Computed values

At the PET-MAD-S 1.6 (machine-learned potential) level, In2GaAlN4 in P3m1 (+1% biaxial strain in the (0001) plane) shows a volume of 13.4 Å³ per atom.
According to PBE, ordered W₀.₅Mo₀.₅ in R-3m has a density of 14.19 g/cm³, a mean distance to the nearest neighbour of 2.725 Å, a lattice constant a of 2.997 Å, a lattice constant c of 12.63 Å and a shortest distance from W to another atom of 2.725 Å.
At the AM05 level, Au₂In in P6₃/mmc shows a calculated band gap of 0.00 eV.
According to WC, ordered Hf₀.₂₅Ti₀.₇₅Si in P2₁/m (P21/m order with 30% unlike pairs) (remark: doubtful: it includes the strain energy of another functional's geometry) has an energy relative to the Pm order of 2.920 meV/atom.
According to HSE06@PBE, Zn2SSe in P3m1 (-0.75% uniaxial strain along [11-20]) has a calculated smallest direct gap of 2.366 eV.
At the PET-MAD-S 1.6 (machine-learned potential) level, HgTe in F-43m shows a volume of 35.6 Å³ per atom. As measured, HgTe (F-43m) has a volume of 33.85 Å³/atom (diffraction).
According to r2SCAN, vanadium-gallium (V₃Ga) in Cmmm has an energy of formation of -0.13 eV per atom.
According to SevenNet-l3i5 (machine-learned potential), rock-salt germanium(II) telluride has a volume of 27.2 Å³ per atom. As measured, it has a volume of 27.27 Å³/atom (diffraction).